DFT results

Task: estimate the HSE06 result for D019 WIr3.
Answer: computed band gap 0.0 eV

Task: estimate the HSE06 result for trigonal FeCo9Pt2 (space group P3m1) (remark: doubtful: the cell isn't fully relaxed).
Answer: computed band gap 0.0 eV

Q: What does RS-DDH+SOC give for trigonal Hf2ZrSiC4 (space group P3m1) (P3m1-type order, 10% pairs of dissimilar atoms)?
A: The computed band gap is 1.5 eV.

Task: estimate the LDA+SOC result for 4Hb-tantalum(IV) sulfide (space group P63/mmc) (+1.5% (0001) biaxial strain).
Answer: computed band gap 0.0 eV

Q: What does r2SCAN+rVV10 give for trigonal VSn2PtSe8 (space group P3m1) (uniaxially strained by -0.8% along [0001])?
A: The computed band gap is 0.0 eV.

Q: What does HSE06 give for PuPd2Si2 (space group I4/mmm) (+0.8% biaxial strain in the (110) plane)?
A: The computed band gap is 0.0 eV.

Task: estimate the r2SCAN0 result for HgZnSeTe (space group P-4m2).
Answer: computed band gap 1.5 eV

Q: What does DD-RSH-CAM give for tetragonal CsHBr2 (space group I4/mcm)?
A: The computed band gap is 7.4 eV.

Task: estimate the HSE06 result for MgHg2Zn2Te5 (space group C2221).
Answer: computed band gap 1.2 eV

Task: estimate the MS-PBEl result for HfW2C2 (space group R-3m).
Answer: computed band gap 0.0 eV

Q: What does r²SCAN give for rhombohedral Al6BAs7 (space group R3m) (+1.5% (0001) biaxial strain)?
A: The computed band gap is 0.5 eV.

Q: What does HSE06 give for tetragonal SrInAlS4 (space group P4/nbm) (using the SrGaAlS4 cell parameters)?
A: The computed band gap is 3.7 eV.

Task: estimate the DD-RSH-CAM result for tetragonal AgAlSe2 (silver aluminum diselenide) (space group P-4m2).
Answer: computed band gap 2.1 eV
Experimentally, AgAlSe2 (I-42d) has a band gap of 2.55 eV.

Q: What does HSE06 give for cubic sodium tantalum oxide (space group Pm-3m)?
A: The computed band gap is 3.7 eV.
Experimentally, NaTaO3 (orthorhombic, Pnma) has a band gap of 4.1 eV (direct).

Q: What does PBEsol give for monoclinic Ag3HfF7 (space group Cm) (uniaxially strained by +2.4% along [100])?
A: The computed band gap is 1.4 eV.

Q: What does PBE0 give for orthorhombic AlO (aluminum(II) oxide) (space group Imm2) (-2% (010) biaxial strain)?
A: The computed band gap is 3.7 eV.

Q: What does HSE06 give for Pd2AuTe6 (space group P-31m) (+2.4% biaxial strain in the (0001) plane, other dimensions held)?
A: The computed band gap is 0.0 eV.

Task: estimate the HSEsol result for MoWC2 (space group P-6m2) (on the lattice of NbMoC2).
Answer: computed band gap 0.0 eV
Experiment gives unstrained MoWC2 (hexagonal, P-6m2) a band gap of 0 eV (a metal, no gap).

Q: What does vdW-DF-cx give for V2AlC MAX phase (space group P63/mmc)?
A: The computed band gap is 0.0 eV.
When it is measured, the band gap is 0 eV (MAX phase, a metal, no gap).

Task: estimate the r2SCAN+rVV10 result for monoclinic InAg2Sb (space group P21/m).
Answer: computed band gap 0.0 eV

Q: What does HSE06 give for Fr2NaLiSe2 (space group P-4m2) (-3% uniaxial strain along [100])?
A: The computed band gap is 2.6 eV.

Q: What does revTPSS give for Sr2SnH8 (space group C2/m)?
A: The computed band gap is 2.7 eV.

Task: estimate the PBEsol result for tetragonal Cu5Zn4Al (space group P4/mmm).
Answer: computed band gap 0.0 eV

Task: estimate the HSE06 result for tetragonal Pb4SnSe3Te2 (space group I4mm) (+1% (001) biaxial strain).
Answer: computed band gap 0.7 eV

Task: estimate the evGW0@r2SCAN result for rhombohedral RbGeCl3 (rubidium germanium trichloride) (space group R-3).
Answer: computed band gap 7.0 eV
Measurements on RbGeCl3 (P21/m) find an optical gap of 3.9 eV (powder, UV-visible absorption edge).

Task: estimate the MS1 result for corundum-type Mg4Ta2O9 (pressurized to 6 GPa).
Answer: computed band gap 4.7 eV

Task: estimate the PBEsol+DMFT result for cubic Ta3VMn4Co8 (space group Pm-3m).
Answer: computed band gap 0.0 eV

Q: What does RS-DDH give for triclinic C13H12N2O2 (space group P-1) (+0.8% (001) biaxial strain)?
A: The computed band gap is 5.3 eV.

Task: estimate the HSE06 result for tetragonal CsAu2P (space group I41/amd).
Answer: computed band gap 1.6 eV

Q: What does LDA give for tetragonal FePd6Sb (space group P4/mmm) (+3% (001) biaxial strain)?
A: The computed band gap is 0.0 eV.

Task: estimate the HISS result for rhombohedral VPt2S6 (space group R-3) ((10-10)-layered antiferromagnetic order) (remark: doubtful: the cells may differ in a second way, such as a distortion that only some of them made, so their differences needn't come from the stated change).
Answer: computed band gap 1.2 eV

Q: What does PBEsol give for cubic NaPrRuH6 (space group F-43m)?
A: The computed band gap is 0.0 eV.